Computed values

According to DFT-PBEsol, Sb_Te (next to 2 Be and 2 Hg) in orthorhombic BeHgZn2Te4 (Pmm2, #25) (1/16 substitution) has a cell parameter a of 4.261 Å, a lattice parameter b of 4.224 Å, a c lattice constant of 12.36 Å, an average distance from the dopant site to its 4 nearest neighbors of 2.582 Å and a volumetric strain based on volume per atom of -0.380 %.
At the MACE-MPA-0 (machine-learned potential) level, tetragonal MgPbTi2O6 (I4mm, #107) shows a formation energy of -2.69 eV atom⁻¹.
At the DFT (r2SCAN) level, rhombohedral TiNbRu4Al2(10-10) surface (R-3m, #166) (slab thickness = 3.7 Å) shows a near-Fermi-level density of states (DOS, window half-width ≈ 0.2 eV) of 0.810 states/eV per atom.
At the PET-OMAD-S+D3(BJ) (machine-learned potential) level, monoclinic BiSb7Te3Se3 (Cm, #8) shows a compression modulus of 48 GPa.
According to hybrid DFT (HSE06), a nanosheet of SbGaSe2Te (remark: doubtful) has an ionization potential of 4.63 eV.
According to DFT (r2SCAN), Zn_Cu in cubic Cu2O (cuprous oxide) (Pn-3m, #224) (1/32 substitution) has a cell parameter a of 4.260 Å, an average distance from the dopant site to its 2 nearest neighbors of 1.922 Å and a volumetric strain based on volume per atom of 0.810 %.
According to r²SCAN+rVV10, Lu_i× in tetragonal LuBa2Cu3O6 (P4/mmm, #123) (48-atom supercell) has a near-Fermi-level density of states (DOS, window half-width ≈ 0.4 eV) of 0.175 states/eV per atom.
At the SevenNet-l3i5 (machine-learned potential) level, tetragonal Sr2ZrTiO6(100) surface (I4/m, #87) (slab thickness = 8.4 Å) shows a specific surface energy of 0.97 J/m2.
According to DFT-PBEsol, hexagonal HfSiC2 (P63mc, #186) has a cell parameter a of 3.346 Å and a c lattice constant of 10.71 Å.
At the DFT-PBE level, P_Se (6-fold site) in a sheet of Bi2Sb2As2Se2Te7 (1/4 substitution) shows a cell parameter a of 4.212 Å, a lattice parameter b of 11.11 Å, a thickness d from the bottommost to the topmost atom of 7.492 Å, an average distance from the dopant site to its 6 nearest neighbors of 2.960 Å and a ΔA_atom/A_atom of -0.657 %.
According to DFT-PBEsol, monoclinic Cs3Rb5O4 (Cm, #8) has a volume of 32.5 Å^3/atom.
At the Stillinger-Weber (force field) level, monoclinic CdHgZnTe3 (Cm, #8) shows a lowest q = 0 optical phonon frequency ν_opt (minus sign if imaginary) of 53.60 1/cm.
At the DFT (LDA) level, Li_Pd× in cubic LiPd2Sb (Fm-3m, #225) (32-atom cell, μ_i = μ_i(pure element)) (remark: doubtful: it includes the strain energy of another functional's geometry) shows a defect formation enthalpy ΔH_f of -0.32 eV.
According to DFT-PBE, cubic Ba2TiSnO6 (Fm-3m, #225) has a formation energy of -2.64 eV atom⁻¹.
At the hybrid DFT (HSE06) level, the (10-10) surface of LiCl (P63mc) (6.8 Å film) shows a theoretical bandgap energy of 7.10 eV. When bulk LiCl (Fm-3m) is measured, the band gap is 9.4 eV.
According to PET-OMat-S+D3(BJ) (machine-learned potential), PbSiAs2 (R3m) has a volume of 28.5 Å^3/atom.
According to DFT-PBE, alpha-molybdenum digermanide (remark: doubtful: it includes the strain energy of another functional's geometry) has a formation energy of -0.14 eV atom⁻¹.
At the PBEsol+D3(BJ) level, corundum-type indium oxide(0001) surface (R-3c, #167) (slab thickness = 7.4 Å) shows a theoretical bandgap energy of 1.50 eV. As measured, bulk In2O3 (corundum (α), R-3c) has an optical gap of 3.7 eV.
At the DFT-PBEsol level, V_C× in tetragonal CSi3 (P-4m2, #115) (32-atom supercell) shows an average nearest-neighbor outward relaxation at the defect site of -0.158 Å and a greatest distance moved by any host atom of 0.294 Å.
According to DFT (LDA), a nanosheet of hexagonal GST124 (R-3m, #166) (2-layer stack) has an ionization potential of 3.96 eV.
According to HSE06@PBE, rock-salt yttrium nitride has a theoretical largest energy gap near the Fermi level of 1.265 eV and a theoretical energy gap between occupied and unoccupied states of 1.265 eV. In experiments on it, the band gap is 1.5 eV.
At the MACE-MPA-0+D3(BJ) (machine-learned potential) level, a sheet of BiAsN2F2 (C2/c) (1 layer) shows a cleavage energy of 0.41 J/m2.
According to DFT-PBEsol, the (11-20) surface of HfZrCN (R3m) (4.9 Å film) has a near-Fermi-level density of states (DOS, window half-width ≈ 0.2 eV) of 0.377 states/eV per atom.
At the DFT-PBE level, cubic PbGe (F-43m, #216) shows a formation energy of 0.25 eV atom⁻¹.